formula & symmetry & theory & calculated band gap Eg [eV] & measured \\
\hline
Ba3Sc2O5S & P4/mmm & DFT-r2SCAN & 3.18 & - \\
SiNI & Pca2_1 & DFT-HSE06 & 3.56 & - \\
TlBi2O2Cl5 & Cc & HSE06+D3 & 2.46 & - \\
orthorhombic arsenic(V) oxide & - & DFT-r2SCAN & 2.51 & - \\
TiUO5 & C2/c & DFT-HSE06 & 3.54 & - \\
ZnGaAlSe4 & I-4 & r²SCAN+rVV10 & 2.28 & - \\
Sr2SiSe4 & Pnma & DFT-HSE06 & 3.44 & - \\
ThLaN2 & I4_1/amd & DFT-r2SCAN & 0.00 & - \\
AlHF2 & P1 & DFT-HSE06 & 6.63 & - \\
Cu4LiCl5 & I-4 & DFT-HSE06 & 2.96 & - \\
Pd5B & Cmcm & DFT-r2SCAN & 0.00 & - \\
YSbO3 & R-3 & HSE06+D3 & 4.36 & - \\
HfPb2O6 & P4_2/mnm & HSE06+D3 & 2.42 & - \\
Cu2Zn4Si2O9 & Cmc21 & DFT-r2SCAN & 1.25 & - \\
thallium uranate & Cmce & DFT-HSE06 & 3.32 & - \\
IrRhAs & F-43m & r²SCANh & 0.00 & - \\
Ca3O5H4 & R-3m & DFT-HSE06 & 5.67 & - \\
PdLi2Cl6 & P-1 & HSE06+D3 & 2.60 & - \\
stillwellite-type BaBAsO5 & - & DFT-HSE06 & 5.82 & - \\
SnThBr6 & P4_2/m & r²SCAN+rVV10 & 2.54 & - \\
InScO3 & R3c & DFT-HSE06 & 4.44 & - \\
Th2CeO6 & I4/mmm & DFT-HSE06 & 3.39 & - \\
In5CuSe8 & P-42m & DFT-HSE06 & 1.13 & In5CuSe8 (P-42m): band gap 1.32 eV (film) \\
thiospinel Ir2CuS4 & - & DFT-HSE06 & 0.00 & Ir2CuS4 (triclinic charge-ordered low-temperature phase, P-1): band gap 0.15 eV (single crystal, infrared reflectance) \\